We ran phonons alone in PBEsol, at 300 K on LiRu2Rh2 [R-3m] and found that its mean free path of electrons at 300 K is 9.3 nm.
In experiments on Fe2CoSi (Fm-3m), the saturation moment per atom is 1.3 μB (polycrystal, 1.8 K, SQUID saturation magnetization). We ran r2SCAN on L21 Fe2CoSi [Fm-3m] and found that its net magnetic moment is 1.63 μB/atom.
We ran r2SCAN+rVV10 on InBr [Cmcm] and found that its density-of-states mass of the electrons is 0.40 mₑ, its electron mass in the lightest direction is 0.15 mₑ, its electron mass in the heaviest direction is 0.39 mₑ, its electrons' distance to the next band at their edge is 1.48 eV, its density-of-states mass of the holes is 0.57 mₑ and its hole mass in the lightest direction is 0.16 mₑ.
When AuScO2 [R-3m] is calculated with HSE06, of the electrons alone, at long wavelengths, the birefringence is 0.262 and the refractive index is 2.426.
We ran r2SCAN on 1T-Sc2CCl2 [P-3m1] and found that its electronic permittivity is 6.73.
We ran r2SCAN on Mg2SnO4 [Cmmm] and found that its holes' distance to the next band at their edge is 0.96 eV, its electrons' least distance to the next band, among the states near their edge is 3.48 eV and its holes' least distance to the next band, among the states near their edge is 0.24 eV.
We ran r2SCAN+rVV10 on Lu2PBr2 [P-3m1] and found that its formation energy is -1.92 eV/atom.
When BaZrTeS2 [P4/nmm] is calculated with r2SCAN+rVV10, the volume is 29.4 Å³/atom.